{"compound": "hollandite-type manganese(IV) oxide", "method": "r2SCANh", "calculated least direct gap [eV]": 2.77, "density [g/cm³]": 4.35, "expt.": "density 4.21 g/cm³ (α); MnO2 (P42/mnm): band gap 0.26 eV (powder)"}
{"compound": "Fe4BeB", "space_group": "P4/nbm", "method": "r²SCAN", "volume [Å³ per atom]": 10}